With PBE, we obtain for VKTl<sub>2</sub>F<sub>6</sub> (Fm-3m) a calculated bandgap energy of 0.00 eV. When AlLaO3 (perovskite) at ambient pressure is measured, the band gap is 5.6 eV (d-state bandgap). Calculations on cubic AlLaO<sub>3</sub> (at 9 GPa) with GW (G0W0@PBE) yield a calculated bandgap energy of 4.91 eV. Calculations on Al<sub>5</sub>Nb (P-3m1) with WC yield a calculated bandgap energy of 0.00 eV. With PBE0@PBE, we obtain for Al<sub>2</sub>InN<sub>3</sub> (Cmc2<sub>1</sub>) (-2% biaxial strain in the (001) plane) a calculated bandgap energy of 4.29 eV. Measurements on unstrained LiBO2 (P21/c) find an optical gap of 7.56 eV (vacuum-UV transmission cutoff). Calculations on LiBO2 (P21/c) (-1.5% biaxial strain in the (001) plane) with HSE06@PBE yield a calculated bandgap energy of 7.34 eV. In the lab, HfPbO3 (perovskite, Pbam) shows a band gap of 3.4 eV (optical measurement). With HSE06, we obtain for cubic HfPbO<sub>3</sub> (Pm-3m) a calculated bandgap energy of 3.53 eV. In the lab, unstrained AlAs (F-43m) shows a band gap of 2.17 eV (300 K). Calculations on zinc-blende AlAs (F-43m) (-4.5% biaxial strain in the (110) plane) with HSE06@PBE yield a calculated bandgap energy of 1.20 eV. With GW (G0W0@PBE), we obtain for InKClBr (P4mm) a calculated bandgap energy of 4.01 eV. Calculations on Zn<sub>5</sub>MgO<sub>6</sub> (Cm) with PBE+D3 yield a calculated bandgap energy of 1.25 eV. With PBEsol, we obtain for TiCuSn (P63mc) (+4.5% shear strain between [1-100] and [11-20]) a calculated bandgap energy of 0.00 eV. Calculations on ordered PbHf<sub>0.5</sub>Zr<sub>0.5</sub>O<sub>3</sub> (P4mm) (+2% biaxial strain in the (100) plane) with PBEsol yield a calculated bandgap energy of 2.04 eV. Calculations on FeCrV<sub>2</sub> (P4/mmm) with PBEsol yield a calculated bandgap energy of 0.00 eV.